Computed values

According to PBEsol+D3(BJ)+SOC, GeSiC2 (P-6m2) (+0.5% uniaxial strain along [11-20]) has a computed minimum direct band gap of 1.637 eV.
At the QSGW level, Ga3BP4 (P-4m2) (+0.75% biaxial strain in the (001) plane) shows a computed minimum direct band gap of 1.720 eV.
At the EV93 level, ScInN2 (C2/m) shows a computed minimum direct band gap of 1.649 eV.
At the hybrid DFT (HSE06) level, In3Al2P2As3 (Imm2) (under +4.5% shear between [100] and [001]) shows a computed minimum direct band gap of 1.375 eV, an elastic strain energy of 7.568 meV atom⁻¹ and a shear stress of 2.150 GPa.
According to rSCAN, Rb2ZnCl4 (I4/mmm) (on the lattice of Rb2CdCl4) has a computed minimum direct band gap of 4.207 eV.
At the hybrid DFT (HSE06) level, Si5GeSn4 (R3m) (P = 1 GPa) (remark: doubtful) shows a computed minimum direct band gap of 0.277 eV.
According to DD-r2SCANH, Ba2MgMoO6 (Fm-3m) has a computed minimum direct band gap of 4.246 eV. Experiment gives Ba2MgMoO6 (Fm-3m) a band gap of 2.7 eV (powder, diffuse reflectance).
At the hybrid DFT (HSE06) level, SnGe4Si (P3m1) shows a computed minimum direct band gap of 0.171 eV.
According to r2SCAN0+SOC, LaIn2AuO6 (P-1) has a computed minimum direct band gap of 4.741 eV.
According to DFT (r2SCAN), cooperite (platinum(II) sulfide) (-1.5% equibiaxial strain in (100)) has a computed minimum direct band gap of 0.731 eV. In the lab, unstrained PtS (tetragonal, B17, P42/mmc) shows an optical gap of 0.8 eV (polycrystal).
According to DFT-PBEsol, Pb2Zn2S3Se (R3m) has a computed minimum direct band gap of 1.145 eV.
According to DFT (LDA), iodine trifluoride (Cmc21) (P = 1 GPa) has a computed minimum direct band gap of 1.282 eV.